According to MACE-MPA-0 (machine-learned potential), monoclinic Li2PbO3 (lithium metaplumbate) [C2/c, monoclinic] has a volume per atom of 11 Å³/atom.

According to DFT-LDA, Fe4Co [I4/mmm] has a volume per atom of 11 Å³/atom.

At the TPSS level, Y4P2Se3 [P-6m2] shows a volume per atom of 27 Å³/atom.

According to DFT-LDA, pseudocubic cadmium indium selenide has a volume per atom of 27 Å³/atom.

At the r2SCAN+D3(BJ)-ATM level, Ga2AsSb [P3m1] shows a volume per atom of 25 Å³/atom.

According to vdW-DF-cx, hexagonal BN (boron nitride) [P-6m2, hexagonal] has a volume per atom of 9 Å³/atom. As measured, BN (F-43m) has a volume of 5.91 Å³/atom (diffraction).

According to DFT (PBEsol), hexagonal La2Zn6Ge3 [P-62m, hexagonal] has a volume per atom of 19 Å³/atom. Experiment gives it a volume of 19.41 Å³/atom (diffraction).

At the PET-OMat-S (machine-learned potential) level, tetragonal Ru2ZnGe [P4/mmm, tetragonal] shows a volume per atom of 14 Å³/atom.

At the DFT (PBE) level, wurtzite GaN [P63mc] shows a volume per atom of 12 Å³/atom. In experiments on it, the volume is 11.52 Å³/atom (diffraction).

According to DFT (PBEsol), luzonite-type InGa3P4 [P-43m] has a volume per atom of 21 Å³/atom.

At the SevenNet-l3i5 (machine-learned potential) level, monoclinic Ir4Pt2CoNiSi8 [Cm, monoclinic] shows a volume per atom of 14 Å³/atom.

According to DFT (PBE), orthorhombic InGaN2 [Pmn21, orthorhombic] has a volume per atom of 14 Å³/atom.

According to DFT (PBEsol), monoclinic Tl3AsSeS2 [Cm, monoclinic] has a volume per atom of 26 Å³/atom.

According to MACE-MPA-0 (machine-learned potential), SnSiO4 [C2221] has a volume per atom of 18 Å³/atom.

According to PET-OMat-S+D3(BJ) (machine-learned potential), Sb2Se3 [Pnma] has a volume per atom of 26 Å³/atom. Experiment gives Sb2Se3 (Pnma) a volume of 27.09 Å³/atom (diffraction).

According to DFT (PBEsol), tetragonal AlIn2GaAs4 [P-42m, tetragonal] has a volume per atom of 25 Å³/atom.

According to r2SCAN+D3(BJ), HfSeTe [P3m1] has a volume per atom of 28 Å³/atom.

According to DFT (r2SCAN), monoclinic In2AlGaP3As [Cm, monoclinic] has a volume per atom of 24 Å³/atom.

At the r2SCAN+SOC level, tetragonal Sn3PbSe2S2 [P4/mmm, tetragonal] shows a volume per atom of 26 Å³/atom.

According to DFT (PBEsol), monoclinic MnBiSe2I [C2/m, monoclinic] has a volume per atom of 26 Å³/atom.

According to PET-OMat-S (machine-learned potential), 4H-silicon carbide has a volume per atom of 10 Å³/atom. As measured, SiC (R3m) has a volume of 10.34 Å³/atom (diffraction).

At the DFT (r2SCAN) level, bcc molybdenum shows a volume per atom of 16 Å³/atom. When it is measured, the volume is 15.57 Å³/atom (diffraction).

At the AM05 level, Cu6SnSi [Pmm2] shows a volume per atom of 13 Å³/atom.

At the PET-OMAD-S (machine-learned potential) level, LiNbO3-type lithium tantalate shows a volume per atom of 10 Å³/atom. Experiment gives it a volume of 10.57 Å³/atom (293 K, diffraction).

At the DFT (PBEsol) level, monoclinic AuAg3In [Cm, monoclinic] shows a volume per atom of 18 Å³/atom.

According to DFT (PBE), monoclinic ZrSiO4 (zirconium silicate) [P2, monoclinic] has a volume per atom of 19 Å³/atom. In the lab, ZrSiO4 (I41/amd) shows a volume of 10.99 Å³/atom (diffraction).

According to PET-OMat-S+D3(BJ) (machine-learned potential), monoclinic Mg2ZnCl6 [C2/m, monoclinic] has a volume per atom of 22 Å³/atom.

According to PBE+D3(BJ), orthorhombic Cs5RbO6 [Imm2, orthorhombic] has a volume per atom of 26 Å³/atom.

According to DFT (PBE), galena (lead sulfide) has a volume per atom of 28 Å³/atom. In experiments on it, the volume is 26.06 Å³/atom (250 K, diffraction).

According to PET-OMat-S (machine-learned potential), hexagonal Cs6ZnSe4 [P63mc, hexagonal] has a volume per atom of 43 Å³/atom.

According to PET-OMat-S (machine-learned potential), triclinic W12TaMo [P-1, triclinic] has a volume per atom of 16 Å³/atom.

At the DFT (PBEsol) level, tetragonal Y2VPO8 [I-4m2, tetragonal] shows a volume per atom of 13 Å³/atom.